KCsClI (P4/mmm, tetragonal)
functional: DFT (PBE)
remark: doubtful
directionally averaged hole effective mass (harmonic mean): 1.025 mₑ

α-Sr₃P₂O₈, under uniaxial strain of +1% in the [112̄0] direction
functional: DFT (PBEsol)
directionally averaged hole effective mass (harmonic mean): 1.977 mₑ
elastic strain energy: 0.414 meV/atom
uniaxial stress (tension positive): 1.097 GPa

SnGe₂SiO₈ (P3, trigonal)
functional: MACE-MPA-0 (machine-learned potential)
E_f: -1.98 eV atom⁻¹

ZrWC (P3m1, trigonal)
functional: DFT (PBE)
E_f: -0.38 eV atom⁻¹

Li₂AgSb (Cmcm, orthorhombic)
functional: DFT-LDA
lowest optical phonon frequency at Γ (imaginary shown as negative): 27.83 cm-1

Cu₂SnSiO₄ (Cm, monoclinic)
functional: rev-vdW-DF2
calculated E_g: 0.00 eV

ThPb (R3̄m, rhombohedral)
functional: DFT (PBEsol)
average electron speed at the Fermi level: 4.817 10⁵ m/s
modulus of rigidity (Hill average): 33.04 GPa
Hill Young's modulus E_H: 85.53 GPa
relative total energy (I41/amd phase taken as zero): 44.12 meV/atom
Hill-averaged Poisson ratio: 0.294
polycrystalline longitudinal sound velocity: 3.007 km/s

fcc silver
functional: r2SCAN meta-GGA
mean atomic volume: 17.3 Å³ per atom
measured: volume = 16.87 Å³/atom (diffraction)

WSiGe2 (P-4m2)
functional: r2SCAN meta-GGA
electronic DOS in a window of about ±0.2 eV centered on the Fermi energy: 0.943 states/eV per atom
average electron speed at the Fermi level: 3.138 10⁵ m/s

NbSSe (R3m), +1.6% biaxial strain in the (0001) plane, other dimensions held
functional: PBE+D3(BJ)
avg. NN distance r_NN: 2.518 Å
shortest S–X distance (X in the first shell): 2.469 Å
d_max from S to its first coordination shell: 2.469 Å

EuCd2As2 (P-3m1), on the lattice of BaCd2As2
functional: DFT (PBEsol)
maximum atom-resolved spin moment: 6.625 μB

InAlS₃ (R3c, rhombohedral), (0001)-plane biaxial strain: +1%
functional: DFT (PBEsol)
m_e*: 0.13 mₑ